Computed values

| formula | space group | theory | result | experiment |
|---|---|---|---|---|
| Y2Fe14B | P42/mnm | r²SCAN+D3 | a-axis lattice constant 8.696 Å; lattice parameter c 11.930 Å | a = 8.76, c = 12 Å |
| ThCr2Si2-type BaPd2As2 | I4/mmm | rev-vdW-DF2 | a-axis lattice constant 4.509 Å; lattice parameter c 10.427 Å | a = 4.489, c = 10.322 Å (ThCr2Si2-type tetragonal, single crystal, 300 K, powder X-ray diffraction) |
| BeAlSiO4(OH) | P21/c | optB88-vdW | a-axis lattice constant 4.660 Å; b-axis length 14.401 Å; lattice parameter c 4.810 Å; unit cell parameter beta 100.24 ° | c = 4.633 Å (euclase, monoclinic, single crystal, 300 K, P21/a setting, single-crystal XRD, on the paper's own axes) |
| Sr4V2O4(Se2O5)(SeO3)4 | Fdd2 | PBE0 | a-axis lattice constant 12.126 Å; b-axis length 25.853 Å; lattice parameter c 13.074 Å | a = 12.158, b = 25.161, c = 12.859 Å (296 K, diffraction, on the paper's own axes) |
| V$_{6}$O$_{13}$ | C2/m, No. 12 | B3LYP | a-axis lattice constant 12.004 Å; b-axis length 3.654 Å; lattice parameter c 10.320 Å; unit cell parameter beta 101.01 ° | a = 11.922, b = 3.68, c = 10.138 Å (on the paper's own axes) |
| BaIn$_{2}$O$_{4}$ | P2$_{1}$/c, No. 14 | r²SCANh | a-axis lattice constant 10.395 Å; b-axis length 5.829 Å; lattice parameter c 14.442 Å; unit cell parameter beta 110.13 ° | - |
| orthorhombic BaI2 | Pnma | r2SCAN | a-axis lattice constant 8.978 Å; b-axis length 5.362 Å | a = 8.922, b = 5.304, c = 10.695 Å (quoted from Brackett et al., on the paper's own axes) |
| Li$_{2}$Pd$_{3}$B | P4$_{3}$32, No. 212 | LAK | a-axis lattice constant 6.898 Å | a = 6.753 Å (filled β-Mn type) |
| 1T-HfTe2 | P-3m1 | HSE06+D3 | a-axis lattice constant 3.892 Å; lattice parameter c 6.440 Å | a = 3.949, c = 6.651 Å (octahedral coordination) |
| wolframite-type FeWO$_{4}$ | - | r²SCANh | a-axis lattice constant 4.715 Å; b-axis length 5.699 Å; lattice parameter c 4.950 Å; unit cell parameter beta 89.62 ° | a = 4.725, b = 5.696, c = 4.95 Å (neutron powder diffraction, on the paper's own axes) |
| covellite CuS | P63/mmc | optB88-vdW | a-axis lattice constant 3.812 Å; lattice parameter c 16.526 Å | a = 3.794, c = 16.341 Å (covellite, single crystal, single-crystal XRD) |
| perovskite GdMnO$_{3}$ | - | AM05 | a-axis lattice constant 5.624 Å; b-axis length 7.546 Å; lattice parameter c 5.276 Å | a = 5.866, b = 7.431, c = 5.318 Å (diffraction, on the paper's own axes) |
| fcc Cu | - | BEEF-vdW | a-axis lattice constant 3.670 Å | a = 3.615 Å (ccp) |
| α-BeCl$_{2}$ | Ibam, No. 72 | r²SCAN+D3 | a-axis lattice constant 5.178 Å; b-axis length 9.737 Å; lattice parameter c 5.203 Å | a = 5.285, b = 9.807, c = 5.227 Å (diffraction, on the paper's own axes) |
| ZrAu2 | I4/mmm | optB86b-vdW | a-axis lattice constant 3.566 Å; lattice parameter c 8.794 Å | a = 3.544, c = 8.732 Å (MoSi2 type) |
| rocksalt TiN | Fm$\bar{3}$m, No. 225 | PBE0 | a-axis lattice constant 4.206 Å | a = 4.23 Å |
| half-Heusler GdPdBi | - | PBE | a-axis lattice constant 6.779 Å | a = 6.68 Å (single crystal, XRD on crystal facets) |
| Cs$_{2}$In$_{2}$(Te$_{4}$O$_{10}$)(TeO$_{3}$)$_{2}$ | P$\bar{1}$, No. 2 | PBE+D3 | a-axis lattice constant 5.849 Å; b-axis length 7.809 Å; lattice parameter c 11.297 Å; lattice angle α 79.29 °; unit cell parameter beta 89.52 °; lattice angle γ 69.39 ° | - |
| alpha-quartz-type GaAsO4 | P3121 | revPBE | a-axis lattice constant 5.200 Å; lattice parameter c 11.755 Å | a = 4.993, c = 11.366 Å (293 K, diffraction) |
| akimotoite (MgSiO$_{3}$) | - | revPBE | a-axis lattice constant 4.810 Å; lattice parameter c 13.835 Å | a = 4.728, c = 13.559 Å (ilmenite type) |
| monoclinic W$_{18}$O$_{49}$ | - | r²SCAN0 | a-axis lattice constant 13.967 Å; b-axis length 3.755 Å; lattice parameter c 17.614 Å; unit cell parameter beta 110.63 ° | a = 18.334, b = 3.786, c = 14.044 Å (diffraction structure determination, on the paper's own axes) |
| CuSO4 | Pnma | rev-vdW-DF2 | a-axis lattice constant 8.439 Å; b-axis length 6.678 Å; lattice parameter c 4.903 Å | a = 8.396, b = 6.676, c = 4.827 Å (100 K, diffraction, on the paper's own axes) |
| ScNi$_{2}$ | Fd$\bar{3}$m, No. 227 | PBE | a-axis lattice constant 6.916 Å | a = 6.906 Å (diffraction) |
| BiMg$_{2}$VO$_{6}$ | Pnma, No. 62 | HSEsol | a-axis lattice constant 12.135 Å; b-axis length 5.401 Å; lattice parameter c 7.857 Å | - |